Simulation summary

HfSn<sub>3</sub>S<sub>6</sub>Se<sub>2</sub> [P3m1, trigonal], under biaxial strain of +1.5% in the (10-10) plane / HSE06+D3 / volume: 25 Å³ per atom
YPd2Sn2 [I4/mmm] / r2SCAN / volume: 22 Å³ per atom
GdNaS<sub>2</sub> [R-3m, rhombohedral] / MACE-MPA-0 (machine-learned potential) / volume: 24 Å³ per atom; vs observed: volume = 23.11 Å³/atom (304 K, diffraction)
L12 Ni<sub>3</sub>Sn [Pm-3m, cubic], under biaxial strain of -1% in the (001) plane / r2SCAN / volume: 12 Å³ per atom; vs observed: unstrained Ni3Sn (Pm-3m): volume = 13.03 Å³/atom (diffraction)
Y<sub>4</sub>S<sub>3</sub>O<sub>4</sub> [Amm2, orthorhombic], at 1.5 gigapascals / PBEsol / volume: 16 Å³ per atom
Ni4AgSn2Sb [I4/mmm] / PET-OMat-S (machine-learned potential) / volume: 18 Å³ per atom
15R-ZnS [R3m, rhombohedral] / HISS / volume: 20 Å³ per atom; vs observed: volume = 19.85 Å³/atom (15-layer polytype, diffraction)
L10 VIr [P4/mmm] / MACE-MPA-0 (machine-learned potential) / volume: 14 Å³ per atom; vs observed: volume = 13.79 Å³/atom (diffraction)
BaCaMnO<sub>4</sub> [I4mm, tetragonal], ε_[001] = +0.5%, uniaxial / MACE-MPA-0 (machine-learned potential) / volume: 14 Å³ per atom
LaRuIrAsP [C222, orthorhombic] / optB86b-vdW / volume: 19 Å³ per atom
Sr<sub>6</sub>AgIn [I4/mmm, tetragonal], ε_[110] = -0.75%, uniaxial / r2SCAN / volume: 44 Å³ per atom
GaAl<sub>4</sub>P<sub>2</sub>As<sub>3</sub> [I-4m2, tetragonal] / HSE06 / volume: 22 Å³ per atom